DFT results

1. Mg2Si (P63/mmc): LDA ΔEf 0.23 eV atom⁻¹; vs observed: Mg2Si (Fm-3m): formation enthalpy = -67 kJ/mol
2. anatase-type tin dioxide: LDA computed energy gap 1.65 eV; vs observed: SnO2 (P42/mnm): band gap = 3.5 eV (approximate)
3. KLaTi2O6 (C2/m), +1% uniaxial strain along [010]: r2SCAN distance from titanium to the furthest atom in its first coordination sphere 1.973 Å, mean strain normal to the load axis -0.225 %
4. KZnAuSe2 (Cmme): optB88-vdW computed energy gap 1.30 eV